Simulation summary

Pb4CdSTe4 [R-3m] by PET-OMAD-S (machine-learned potential) (remark: without LO-TO splitting) → highest phonon wavenumber at q = 0 (without LO–TO splitting) 177 cm-1
potassium metagallate [No. 122] by SevenNet-0 (machine-learned potential) (remark: without LO-TO splitting) → highest phonon wavenumber at q = 0 (without LO–TO splitting) 719 cm-1
CsKRb2Mg4P4 [No. 107] by PBEsol (remark: without LO-TO splitting) → highest phonon wavenumber at q = 0 (without LO–TO splitting) 333 cm-1
BaCu3O4 [No. 65] by CHGNet 0.3.0 (machine-learned potential) (remark: without LO-TO splitting) → highest phonon wavenumber at q = 0 (without LO–TO splitting) 520 cm-1
Na2PbSnCl6 [R3] by B3LYP+SOC (remark: without LO-TO splitting) → highest phonon wavenumber at q = 0 (without LO–TO splitting) 236 cm-1
magnesium telluride [No. 225] by PBEsol (remark: without LO-TO splitting) → highest phonon wavenumber at q = 0 (without LO–TO splitting) 158 cm-1 [measured: MgTe (phase not stated): zone-centre TO phonon = 235 cm⁻¹ (300 K, Raman spectroscopy)]
TiMo5 [No. 65] by PBEsol (remark: without LO-TO splitting) → highest phonon wavenumber at q = 0 (without LO–TO splitting) 288 cm-1
Ni3Pd [Pm-3m], on the lattice of Ni3Fe by MACE-MPA-0 (machine-learned potential) (remark: without LO-TO splitting) → highest phonon wavenumber at q = 0 (without LO–TO splitting) 299 cm-1
As2SSe2 [No. 166], biaxially strained by -3% in the (0001) plane by CHGNet 0.3.0+D3(BJ) (machine-learned potential) (remark: without LO-TO splitting) → highest phonon wavenumber at q = 0 (without LO–TO splitting) 264 cm-1
ScSbSe [No. 129], +4.5% [001] uniaxial strain by PBEsol (remark: without LO-TO splitting) → highest phonon wavenumber at q = 0 (without LO–TO splitting) 264 cm-1
CaCuO2 [P4/mmm], +2% biaxial strain in the (100) plane by r²SCAN (remark: without LO-TO splitting) → highest phonon wavenumber at q = 0 (without LO–TO splitting) 633 cm-1 [measured: CaCuO2 (infinite-layer, P4/mmm): highest zone-centre phonon = 573 cm⁻¹ (film, 300 K, infrared reflectivity)]
GaAl2P2As [No. 119] by PBEsol (remark: without LO-TO splitting) → highest phonon wavenumber at q = 0 (without LO–TO splitting) 437 cm-1
InFeB2O6 [R-3], +2% uniaxial strain along [11-20], other dimensions held by r²SCAN (remark: not the ground state; without LO-TO splitting) → highest phonon wavenumber at q = 0 (without LO–TO splitting) 1211 cm-1
Ga2Al3As4N [No. 160] by PBEsol (remark: without LO-TO splitting) → highest phonon wavenumber at q = 0 (without LO–TO splitting) 677 cm-1
BeCdGe2As4 [I-4] by PBEsol (remark: without LO-TO splitting) → highest phonon wavenumber at q = 0 (without LO–TO splitting) 482 cm-1
Ag2PtF6 [No. 148] by HSE06 (remark: doubtful: it relaxed to a cell whose proportions differ from the given one's by over 8%; without LO-TO splitting) → highest phonon wavenumber at q = 0 (without LO–TO splitting) 600 cm-1
Cd2Zn2Se3Te [No. 6], +6.75% shear deformation between [001] and [010] by PET-OMAD-S (machine-learned potential) (remark: without LO-TO splitting) → highest phonon wavenumber at q = 0 (without LO–TO splitting) 208 cm-1
KAgH2 [No. 12] by HSE06 (remark: without LO-TO splitting) → highest phonon wavenumber at q = 0 (without LO–TO splitting) 1179 cm-1
HfGeSe4 [No. 88], +2.4% [100] uniaxial strain by PBEsol (remark: without LO-TO splitting) → highest phonon wavenumber at q = 0 (without LO–TO splitting) 243 cm-1
AgTaCl6 [No. 148] by HSE06 (remark: without LO-TO splitting) → highest phonon wavenumber at q = 0 (without LO–TO splitting) 381 cm-1
CrB-type YGe, +2.4% shear deformation between [010] and [100] by LDA (remark: without LO-TO splitting) → highest phonon wavenumber at q = 0 (without LO–TO splitting) 216 cm-1
stannite-type CuMn2InSe4 [I-42m], -0.75% biaxial strain in the (001) plane by SevenNet-0 (machine-learned potential) (remark: without LO-TO splitting) → highest phonon wavenumber at q = 0 (without LO–TO splitting) 197 cm-1
TaV2C [No. 194] by MACE-MPA-0 (machine-learned potential) (remark: without LO-TO splitting) → highest phonon wavenumber at q = 0 (without LO–TO splitting) 577 cm-1
Rb3InP2 [No. 72] by PBEsol (remark: without LO-TO splitting) → highest phonon wavenumber at q = 0 (without LO–TO splitting) 264 cm-1